In the lab, TaRu (Pm-3m) shows a volume of 16.19 Å³/atom (diffraction). At the LDA level, B2 TaRu [Pm-3m] shows a volume of 15.2 Å³ per atom.